Calculations on SrGa$_{2}$P$_{2}$ (R-3m) with SOGGA11 yield a volume per atom of 23.0 Å³ per atom.
With r2SCAN, we obtain for V$_{7}$Cu (Im-3m) a volume per atom of 13.0 Å³ per atom.
With PBEsol, we obtain for Sr$_{2}$Au$_{3}$Sn (R-3m) a formation enthalpy of -0.62 eV atom⁻¹.
With sX-LDA, we obtain for CuAuCdSiTe$_{4}$ (I-4) a volume per atom of 28.7 Å³ per atom.
With r2SCAN, we obtain for SrCuBiSe3 (P21/m) (remark: doubtful) a m$_{h}$* (harmonic average over directions) of 1.275 m₀.
Calculations on MgLi2SnSe3Te (Cm) with HSE06 yield an electron effective mass of 0.25 m₀.
Calculations on Co2Zn2Si (P-3m1) with r2SCAN yield a formation enthalpy of -0.09 eV atom⁻¹.
Calculations on BaLa$_{2}$ZnS$_{5}$ (I4/mcm) with B3LYP yield a calculated bandgap energy of 2.83 eV.
Calculations on Ni3Zn3Ga (R-3m) with vdW-DF-C09 yield a calculated bandgap energy of 0.00 eV.
Calculations on GaAlBAs3 (P3m1) with HSE06 yield a calculated bandgap energy of 1.04 eV.
Calculations on Sr$_{4}$SbBiO (I4mm) with MACE-MPA-0+D3(BJ) (machine-learned potential) yield a volume per atom of 30.3 Å³ per atom.
Calculations on Nb$_{3}$B$_{2}$ (P4/mbm) with MACE-MPA-0 (machine-learned potential) yield a formation enthalpy of -0.65 eV atom⁻¹.
With PBEsol, we obtain for NaAuC$_{2}$ (P-6m2) an ε$_{∞}$ (isotropic average) of 4.184, a static refractive index n(0) averaged over directions of 2.045 and a n$_{e}$ − n$_{o}$ of 0.970.
Calculations on Hf$_{4}$InGaN$_{2}$ (P-6m2) with PBEsol yield a bulk resistivity at room temperature of 27.5 micro-ohm cm.
Measurements on TiCo2 (Fd-3m) find a = 6.692 Å (MgCu2 type (C15)). With r2SCAN, we obtain for C15 TiCo$_{2}$ a lattice constant a of 6.578 Å, a volumetric mass density of 7.734 g/cc, an average nearest-neighbor distance ⟨d$_{NN}$⟩ of 2.460 Å and a Co–neighbour distance averaged over the 6 closest atoms of 2.326 Å.
With HSE06, we obtain for RbO$_{2}$Cl (Cmcm) ((001) biaxial strain, ε = +1%) a calculated bandgap energy of 4.19 eV.
With r2SCAN, we obtain for Lu$_{3}$Si$_{2}$N$_{3}$O$_{4}$ (I-4m2) a volumetric mass density of 9.398 g/cc, an average nearest-neighbor distance ⟨d$_{NN}$⟩ of 1.975 Å, a lattice constant a of 3.519 Å, a lattice parameter c of 19.60 Å and an average distance from the Lu site to the atoms in its nearest-neighbour shell of 2.493 Å.
Calculations on MgZn$_{6}$Se$_{6}$Te (R3m) (lattice parameters set to MgCd$_{6}$Se$_{6}$Te values) with HSE06 yield a calculated smallest direct gap of 0.905 eV.
With LDA, we obtain for CdSn2As2 (R-3m) a volume per atom of 23.4 Å³ per atom.
Calculations on Ca$_{2}$AgSi (Fm-3m) with PBEsol yield a formation enthalpy of -0.38 eV atom⁻¹.
Calculations on MAX-phase Ta$_{2}$GaC (ε_[1-100] = +2.4%, uniaxial) with MACE-MPA-0 (machine-learned potential) yield a min. optical phonon freq. at Γ (imag. as negative) of 59.99 1/cm.
With vdW-DF3-opt1, we obtain for ZrNiGe2 (P4/nmm) an electronic density of states near the Fermi level (within about 0.2 eV) of 0.637 states/eV per atom.
With SG4, we obtain for Ga2Al3Sb5 (R3m) a volume per atom of 28.8 Å³ per atom.
With HISS, we obtain for TeS (P1) a calculated smallest direct gap of 1.665 eV.
Calculations on TiMo3 (Immm) with HSE12s yield a volume per atom of 15.3 Å³ per atom.
Calculations on TaNbMoAl (P4mm) with r2SCAN yield an electronic density of states near the Fermi level (within about 0.2 eV) of 0.565 states/eV per atom, a Fermi-surface average of v$_{F}$ of 3.549 10⁵ m/s, an intraband plasma frequency ω$_{p}$ (isotropic average) of 3.857 eV, a free-carrier plasma energy in the ab plane of 4.226 eV, an intraband plasma frequency ω$_{p}$ (E ∥ c) of 2.986 eV and a direction-averaged ρλ of 14.84 10⁻¹⁶ Ω m².
With PBEsol, we obtain for Rb2SrPb2Se4 (C2/m) (remark: doubtful) an ε$_{∞}$ (isotropic average) of 6.390 and a static refractive index n(0) averaged over directions of 2.528.
With r2SCAN, we obtain for Rh$_{3}$Pd (I4/mmm) a bulk resistivity at room temperature of 10.3 micro-ohm cm.
Calculations on CsRbTeF6 (P3) with LDA (remark: doubtful) yield an electron effective mass of 4.10 m₀.
Measurements on YCuO2 (P63/mmc) find a = 3.522, c = 11.42 Å (powder). With r2SCAN, we obtain for hexagonal delafossite YCuO$_{2}$ a lattice constant a of 3.533 Å, a lattice parameter c of 11.33 Å, a volumetric mass density of 5.002 g/cc, an average nearest-neighbor distance ⟨d$_{NN}$⟩ of 1.927 Å, a shortest center-to-vertex distance in the Y coordination polyhedron of 2.283 Å and a maximum first-shell bond length around yttrium of 2.283 Å.
With HSE06, we obtain for YCuSi (P-62m) an electronic density of states near the Fermi level (within about 0.2 eV) of 0.098 states/eV per atom.
With r2SCANh, we obtain for Cd$_{4}$HgSeTe$_{4}$ (R3m) a calculated smallest direct gap of 0.867 eV.